Simulation summary

With r2SCAN+rVV10, we obtain for ZrI2 (Pmn21) an average volume per atom of 32.2 Å^3/atom. In the lab, it shows a volume of 31.73 Å³/atom (diffraction).
With r2SCAN, we obtain for MgNi4Au (F-43m) an average volume per atom of 12.7 Å^3/atom.
Calculations on CdNp3Rb2S8 (Cm) with r2SCAN+rVV10 yield an average volume per atom of 31.6 Å^3/atom.
With r2SCAN, we obtain for Am2O7ScTa (Imma) an average volume per atom of 13.2 Å^3/atom.
Calculations on Na4Ca2TiP4 (Cc) with r2SCAN yield an average volume per atom of 23.7 Å^3/atom.
Calculations on O6Pd2Rh (P4_2/mnm) with r2SCAN yield an average volume per atom of 10.6 Å^3/atom.
Calculations on As2Ba2MnO8 (P-1) with r2SCAN+U yield an average volume per atom of 16.0 Å^3/atom.
With r2SCAN+rVV10, we obtain for AgBF4I (C2/m) an average volume per atom of 16.2 Å^3/atom.